Simulation summary

When HfNb2V3N6 (space group P312) is calculated with DFT (PBEsol), the density is 8.498 g/cc, the mean nearest-neighbour distance is 2.116 Å, the unit-cell parameter a is 4.955 Å, the c-axis length is 5.525 Å and the mean distance between the vanadium site and the 6 closest atoms is 2.118 Å.
In experiments on unstrained Sr3Al2O6 (Pa-3), the band gap is 6.3 eV. We ran DFT (PBEsol) on Sr3Al2O6 (space group I4/mmm) (+1.6% biaxial strain in the (001) plane, other dimensions held) and found that its calculated minimum direct band gap is 2.352 eV.
When trigonal Pt3Au2Cu (space group #164) (-1% [1-100] uniaxial strain) is calculated with DFT (PBEsol), the density of electronic states g(E) within roughly 0.2 eV on either side of the Fermi level is 0.539 states/eV per atom, the ΔE vs. the undeformed cell is 1.104 meV atom⁻¹ and the axial stress under uniaxial loading (tensile positive) is -2.442 GPa.
When orthorhombic Cr2Ni3AuPd2 (space group #69) is calculated with SevenNet-0 (machine-learned potential), the formation energy from the elements is 0.04 eV/atom.
When monoclinic Na2LaSbTe4 (space group #10) is calculated with DFT (PBEsol), the directional harmonic mean hole mass ⟨1/mh*⟩⁻¹ is 0.319 m0, the Hill shear modulus is 16.11 GPa, the Hill-averaged Young's modulus is 40.91 GPa, the Poisson's ratio νH in the Hill approximation is 0.269 and the vL (polycrystal) is 3.117 km s⁻¹.
As measured, unstrained GeO2 (P42/mnm) has a static permittivity of 14.5 (single crystal, in the basal plane, infrared reflectance). When alpha-cristobalite GeO2 (space group #92) (+2.25% [100] uniaxial strain) is calculated with r2SCAN+D3(BJ)-ATM, the static dielectric constant ε0 is 5.4.
We ran r2SCAN meta-GGA on monoclinic BiInF4 (space group #15) (keeping the LuInF4 lattice) and found that its calculated band gap Eg is 2.07 eV.
We ran DFT-LDA on orthorhombic HI (space group #36) (under 1 GPa pressure) (remark: without LO-TO splitting) and found that its highest-frequency Γ mode without LO–TO splitting is 1368 cm^-1.
When rhombohedral HgZn4STe4 (space group #160) (uniaxial ε_[1-100] = +1%, ε⊥ = 0) is calculated with PET-MAD-S 1.6 (machine-learned potential), the lowest ω_opt(Γ) (< 0 if imaginary) is 22.04 cm^-1.
When rhombohedral Al5N2P2As (space group #160) is calculated with MACE-MPA-0 (machine-learned potential), the formation energy from the elements is -0.63 eV/atom.
When tetragonal Au2InSn (space group #119) is calculated with DFT (PBEsol), the ρλ figure of merit for basal-plane transport is 10.36 10⁻¹⁶ Ω m² and the c-axis resistivity scaling figure of merit (ρ0λ) is 11.48 10⁻¹⁶ Ω m².
When monoclinic Cu2ZnCdV2O8 (space group #12) ((001)-plane biaxial strain: +4.5%, cell clamped out of plane) is calculated with DFT (PBEsol) (remark: without LO-TO splitting), the highest-frequency Γ mode without LO–TO splitting is 826 cm^-1.